DFT results

Crystal & Symmetry & Case & Theory & Computed band gap [eV] & observed \\
\hline
MnBr2 & C2/m & +0.8% biaxial strain in the (001) plane & HSEsol & 4.32 & MnBr2 (P-3m1): band gap = 4.4 eV (film, 1 layer, 1.7 K, scanning tunnelling spectroscopy) \\
AsSbSeTe₂ & - & 2D sheet & WC & 0.66 & - \\
Ag2NiSn & Pmmn & at 10 GPa & DFT-PBE & 0.00 & - \\
ZrTiO4 & P21/m & at 5 GPa & GLLB-SC & 5.11 & ZrTiO4 (alloy, Pbcn) at ambient pressure: band gap = 3.65 eV (diffuse reflectance at room temperature) \\
Sn₃CdO₄ & No. 8 & - & DFT-PBE & 0.80 & - \\
GeSi3O8 & R3m & - & DFT-PBEsol & 4.74 & - \\
Li2CdSiTe4 & I-4 & +6.75% shear strain between [100] and [001] & DFT-HSE06 & 2.20 & - \\
Zn₂NiPd & No. 47 & under +1.2% shear between [100] and [001] & DFT-PBE & 0.00 & - \\
MoSi₃C₄ & No. 8 & -2% [001] uniaxial strain & GFN1-xTB (tight binding) & 0.00 & - \\
Ba₂CsPI₂ & No. 187 & under +1.12% shear between [0001] and [112̄0] & B3LYP & 2.16 & - \\
InGa2P3 & Cm & +0.75% uniaxial strain along [100] & HSE06@PBE & 1.92 & - \\
PdNi3Si4 & Pm & +3% biaxial strain in the (001) plane & DFT-PBEsol & 0.00 & - \\
GeSiC2 & P3m1 & - & WC & 1.61 & - \\
Zr₃Cl₄F₂ & - & 2D sheet, in-plane uniaxial ε = +1.5%, ⊥ shortest lattice translation, other dimensions kept constant & HSE06@PBE & 1.70 & - \\
B1 NaCl & - & - & GLLB-SC & 9.52 & band gap = 9.0 eV (approximate, optical absorption) \\
In₂CuAg & No. 25 & - & DFT (LDA) & 0.00 & - \\
InS & P63/mmc & - & PBE+D3 & 0.78 & InS (β, orthorhombic, Pnnm): band gap = 2.07 eV (indirect) \\
γ-HMnO₂ & - & under an applied pressure of 16 GPa & DFT-PBEsol & 0.00 & - \\
NaGeNO & No. 29 & under +4.5% shear between [001] and [010] & DFT-PBEsol & 2.96 & - \\
AlB₃N₂P₂ & No. 160 & under an applied pressure of 9 GPa & GFN1-xTB (tight binding) & 0.35 & - \\
SnTiCa₂O₆ & No. 225 & - & PBE0 & 5.67 & - \\
GaSc₄Y₃N₈ & No. 6 & - & PBE0 & 2.13 & - \\
Ge₂CO₆ & No. 21 & under an applied pressure of 2.5 GPa & HSE06@PBE & 5.33 & - \\
InScN₂ & No. 123 & uniaxial strain ∥ [110]: +1%, transverse dimensions constant & r2SCAN0 & 2.46 & - \\